Compound	Symmetry	Case	Method	Average volume per atom [Å³ per atom]	expt.
orthorhombic Au1 Bi1 O1 Te1	Cmme, No. 67	at 3 gigapascals	PBEsol+D3(BJ)	19.8	-
W4SeS3Te4	Cm	-	rVV10	23.5	-
rutile tin dioxide	-	-2.4% (100) biaxial strain	r²SCAN+SOC	11.9	unstrained SnO2 (P42/mnm): volume 11.97 Å³/atom (diffraction)
post-perovskite MgGeO3	Cmcm	-	r²SCAN	9.1	MgGeO3 (C2/c): volume 10.88 Å³/atom (293 K, diffraction)
monoclinic Ba1 N2 S2 Sr4	C2/m, No. 12	-	SevenNet-0+D3(BJ) (machine-learned potential)	25.8	-
orthorhombic Al2 O5 Zr1	Cmcm, No. 63	+0.5% (001) biaxial strain	MACE-MPA-0 (machine-learned potential)	11.6	-
monoclinic Bi2 Se5	C2/m, No. 12	-	LDA	26.3	-
monoclinic ordered Mg₀.₅Hg₀.₅Te	C2/m, No. 12	-	PET-MAD-S 1.6 (machine-learned potential)	31.2	-
tetragonal C1 Nb1 V1	I4̄2d, No. 122	-	HSE12s	12.4	-
Ag2ZnSiS4	Pmn21	+1% biaxial strain in the (001) plane	r²SCAN	21.0	-
2H-NbS2	P63/mmc	-1.2% biaxial strain in the (0001) plane	r²SCAN+rVV10	19.1	-
BaScS2F	P4/mmm	-	r²SCAN	21.7	-
trigonal Ca1 Cd1 O2	P3₁21, No. 152	-	r²SCAN+rVV10	16.0	-
Ta5Ni	P-1	-	r²SCAN	16.9	-
tetragonal Hg2 In2 Sr1	I4/mmm, No. 139	-	HSE	27.4	-
Cd3Ag	Cmmm	-	SOGGA	18.9	-
tetragonal ordered GaP₀.₂As₀.₈	I4̄m2, No. 119	-	TM	22.0	-
hexagonal Co3 Ni2 Pd1	P6̄m2, No. 187	-0.5% (112̄0) biaxial strain	EAM (force field)	11.8	-
monoclinic Al1 Ba3 Pd3 Si2 Zn3	Cm, No. 8	-	GGA-PBEsol	23.2	-
monoclinic As2 C1 In3 Zr6	Cm, No. 8	-	r²SCAN	21.3	-
tetragonal As1 Ga2 In1 P2	I4̄m2, No. 119	at 3 gigapascals	r²SCAN	22.0	-
tetragonal As1 Sc2 Se1	P4/mmm, No. 123	-	GGA-PBEsol	19.7	-
orthorhombic Be4 O1 S3	Amm2, No. 38	-	HSE	12.7	-
orthorhombic Mo4 Nb1 W1	Cmm2, No. 35	-	GGA-PBEsol	15.7	-